DFT results

* ordered CaGe₀.₅Si₀.₅ (space group #38): PET-MAD-S 1.6 (machine-learned potential) V/N 24 Å3/atom
* Ni2B (space group I4/mcm): DFT-r2SCAN V/N 9 Å3/atom [expt.: volume 8.82 Å³/atom (diffraction)]
* Y₂Sr₂O₅ (space group #12): DFT-HSE06 V/N 16 Å3/atom
* Po3TeCl4 (space group Cm): PET-MAD-S 1.6+D3(BJ) (machine-learned potential) V/N 30 Å3/atom
* Ga₂C (space group #164): DFT-HSE06 V/N 13 Å3/atom
* Ga₄P₃N (space group #160): DFT-r2SCAN V/N 18 Å3/atom
* BaMoAsO6 (space group P312): SevenNet-l3i5 (machine-learned potential) V/N 15 Å3/atom
* In₂CuPSe₂ (space group #119): r²SCAN+D3(BJ)-ATM V/N 25 Å3/atom
* BiInO2S (space group P4mm): DFT-PBEsol V/N 18 Å3/atom
* SiO2 (space group I4/m): DFT-PBEsol V/N 9 Å3/atom [expt.: SiO2 (P3221): volume 13.03 Å³/atom (diffraction)]
* Mn2RuGa3 (space group P4/mmm): DFT-r2SCAN V/N 14 Å3/atom
* CaZnHgF6 (space group Imm2): SevenNet-l3i5 (machine-learned potential) V/N 13 Å3/atom